Computed values

a (401)-oriented FeCu2Na3O6 surface [C2/m] was studied in r2SCAN+U, where its surface energy equals 1.12 J m⁻².
Within r2SCAN, Lu3S4 [Cmmm] is found to have a volume per atom of 22.1 A^3/atom.
In the lab, MgSiO3 (enstatite, Pbca) shows a band gap of 8.8 eV (300 K, normal-incidence specular reflectance). MgSiO3 [Pbcn] was studied in r2SCAN, where its calculated band gap equals 5.54 eV.
Within r2SCAN, B20 CoSi is found to have a volume per atom of 10.5 A^3/atom.
Pt4YCa3 [Pm] was studied in r2SCAN, intrinsic part, bands filled at 300 K, where its r2SCAN SHC equals 116 ħ/e S/cm and its r²SCAN intrinsic SHC for a spin current polarized along its flow direction equals 252 ħ/e S/cm.
ZnHf4N2 [Cmcm] was studied in r2SCAN, where its 300 K resistivity of 8-nm-wide square nanowires calculated with the r²SCAN functional equals 26.5 μΩ cm.
Within Boltzmann equation in r2SCAN+rVV10, with P's mass set to 74.9, InSiP [Imm2] (temperature: 300, mass of: P, mass: 74.9) is found to have an orientation-averaged phonon thermal conductivity at room temperature from the Boltzmann transport equation using r²SCAN and a modified mass for one element of 23.70 W m-1 K-1, a phonon thermal conductivity κph in the highest-κ direction at room temperature, from the Boltzmann equation with r2SCAN and a modified mass for one element of 28.49 W m-1 K-1, a κ_lat along the lowest-conductivity axis (T = 300 K, BTE, r²SCAN, mass of one atomic species changed) of 20.40 W m-1 K-1, a r2SCAN-BTE phonon thermal conductivity anisotropy factor (highest/lowest direction) at room temperature after changing the atomic mass of one element of 1.40, a direction-averaged κL at room temperature without isotope scattering (r2SCAN phonon BTE, modified atomic mass for one element) of 23.84 W m-1 K-1 and an average phonon linewidth-to-frequency ratio at room temperature from the r2SCAN Boltzmann transport equation with the mass of one element modified of 0.46 %.
Within r2SCAN+rVV10, a (010)-oriented Ga4Te3 surface [Pnnm] is found to have a surface energy of 0.36 J m⁻².
a (170)-oriented NbTaB surface [Cmcm] was studied in r2SCAN+rVV10, where its vacuum work function equals 4.29 eV.
In2Ti3N [P4132] was studied in r2SCAN, where its bulk elastic modulus equals 147 GPa.
InNd3S6 [Pnnm] was studied in Boltzmann equation in r2SCAN+rVV10, where its ratio of coherence conductivity κc to total lattice thermal conductivity κL at room temperature (BTE with the r2SCAN functional) equals 16.98 %, its r2SCAN Boltzmann-transport lattice thermal conductivity anisotropy (highest/lowest direction) at room temperature equals 2.44, its 300 K lattice thermal conductivity (LTC) in the lowest-κ direction from r2SCAN Boltzmann transport calculations equals 1.22 W m-1 K-1, its average relative linewidth ⟨Γ/ω⟩ at room temperature from the r2SCAN phonon Boltzmann equation equals 2.48 % and its direction-averaged lattice thermal conductivity κL at room temperature from dispersion-corrected r2SCAN equals 1.84 W m-1 K-1.
VZrF6 [Fm-3m] was studied in r2SCAN, where its phonon mean-free-path at a normalised accumulated thermal conductivity of 0.5 at room temperature (Peierls–Boltzmann equation, r²SCAN) equals 4.1 nm and its r2SCAN BTE 4ph share of heat-carrying phonon scattering at room temperature equals 25.0 %.
ZrTe5 [Cmcm] was studied in r2SCAN+D4, where its bulk elastic modulus equals 23 GPa.
Within r2SCAN+rVV10, ordered ZnTe0.2Se0.8 [I-4m2] is found to have a volume per atom of 23.5 A^3/atom.
Experiment gives ZnAs (Pbca) a volume of 19.46 Å³/atom (100 K, diffraction). ZnAs [Pbca] was studied in r2SCAN+rVV10, where its volume per atom equals 19.1 A^3/atom.
TiV6Mo5 [P3m1] was studied in r2SCAN, where its bulk elastic modulus equals 199 GPa.